Calculated properties

M06-SX gives Cd6MgZnS6Se2 [Fmm2] (+3.6% biaxial strain in the (010) plane, other dimensions held) a computed smallest direct gap of 1.874 eV. HSE06 hybrid DFT gives the silver gold gallium oxide AgAu3Ga4O8 [R-3m, #166] (same cell size and shape as AgAu3In4O8) a computed smallest direct gap of 0.820 eV. r2SCAN+D3(BJ) predicts that HfSn2SSe5 [P3m1, #156] (-0.75% uniaxial strain parallel to [1-100]) has a computed smallest direct gap of 1.249 eV. HSE06 hybrid DFT predicts that TlSe-type InTe (+2.4% uniaxial strain parallel to [001]) has a computed smallest direct gap of 0.467 eV and a median energy of the optical transitions of 3.409 eV. Experiment gives unstrained InTe (I4/mcm) a band gap of 0.22 eV (polycrystal, optical absorption). r2SCAN0 predicts that C5H6N2O5 [P-1, #2] (external pressure of 6 GPa) has a computed smallest direct gap of 4.523 eV. HSE06 hybrid DFT gives SnSi4O9 [C2, #5] (external pressure of 3 GPa) a computed smallest direct gap of 4.509 eV and a hole mass (harmonic mean over directions) of 2.551 m_e. PBEsol+D3 gives In2Ga2Te3Se3 [Cm, #8] a computed smallest direct gap of 0.274 eV. HSE06 hybrid DFT predicts that ordered Ga0.6Al0.4As [I-4m2, #119] (-1.5% uniaxial strain parallel to [100]) (remark: doubtful: the k-mesh, or the interpolation on it, may be too coarse) has a computed smallest direct gap of 1.873 eV. In the lab, Ga0.6Al0.4As (alloy, F-43m) shows a band gap of 1.92 eV (film, 296 K, band-edge photoluminescence peak energy, composition by AES). DFT (PBEsol) predicts that β-UCdO4 has a computed smallest direct gap of 2.035 eV. HSE06 hybrid DFT gives Mg3Al2SiO8 [Cm] (+0.5% biaxial strain in the (010) plane) a computed smallest direct gap of 5.418 eV. GW (G₀W₀@HSE06) predicts that CsAuS2O8 [P-1, #2] (same cell size and shape as RbAuS2O8) has a computed smallest direct gap of 5.644 eV. HSE06 hybrid DFT gives YLuMg2P2O2 [P2/m] a computed smallest direct gap of 2.793 eV and a median energy of the optical transitions of 6.072 eV. HSE06+D3 gives C6H2Al2Cl2O4 [P-1] a computed smallest direct gap of 3.597 eV. DFT (PBEsol) gives tetragonal BaTiO3 a computed smallest direct gap of 2.245 eV. In experiments on BaTiO3 (P4mm), the smallest direct gap is 3.13 eV (tetragonal, single crystal, 298 K, from k^2 extrapolation, optical absorption edge). HSE06 hybrid DFT predicts that ScGeTaO6 [P4_2nm, #102] has a computed smallest direct gap of 4.018 eV. revPBE0 gives the potassium indium sulfide KInS2 [Pna2_1, #33] a computed smallest direct gap of 3.917 eV.